Calculated properties

HSE gives calcium selenite (R3c) a computed VBM–CBM gap of 4.76 eV. r²SCAN predicts that Ni3Sn (P63/mmc) has a computed VBM–CBM gap of 0.00 eV. When Ni3Sn (P63/mmc) is measured, the band gap is 0 eV (metallic, no gap). r2SCANh predicts that NaCaAlIrO$_6$ (P4/n) has a computed VBM–CBM gap of 0.92 eV. r2SCAN+rVV10 predicts that ScAs$_3$Se$_6$ (P2$_1$/m) has a computed VBM–CBM gap of 0.68 eV. r²SCAN predicts that YInTiO$_5$ (Cmc2$_1$) has a computed VBM–CBM gap of 2.89 eV. r2SCAN+rVV10 predicts that tellurium tetraiodide (C2/c) has a computed VBM–CBM gap of 1.61 eV. HSE predicts that Zr$_2$P$_4$O$_{11}$F$_6$ (P2$_1$/m) has a computed VBM–CBM gap of 6.13 eV. r2SCAN+U+rVV10 gives MgCr(CO3)2 (P-1) a computed VBM–CBM gap of 1.97 eV.